Formula; Symmetry; Case; Theory; Atomic volume [Å3/atom]; observed
YGaN2; R-3m; -; PET-OMat-S (machine-learned potential); 12; -
WZrN2; P-6m2, no. 187; -; SevenNet-0 (machine-learned potential); 13; -
NiCu2Zn; P4/mmm; -1% biaxial strain in the (001) plane; r2SCAN meta-GGA; 11; unstrained NiCu2Zn (P4/mmm): volume 12.01 Å³/atom (diffraction)
SnO2; Fd-3m; -; PET-MAD-S 1.6+D3(BJ) (machine-learned potential); 28; SnO2 (P42/mnm): volume 11.97 Å³/atom (diffraction)